Computed values

rutile stannic oxide in No. 136, (001) biaxial strain, ε = +1.5% by rigid-ion Morse (force field) → average volume per atom 12 Å³/atom [lab value: unstrained SnO2 (P42/mnm): volume 11.91 Å³/atom (diffraction)]
La<sub>2</sub>TiGaO<sub>6</sub> in No. 123 by DFT-PBEsol → length of lattice vector a 3.884 Å, lattice constant c 7.814 Å, density 6.922 g cm⁻³, mean NN distance 2.097 Å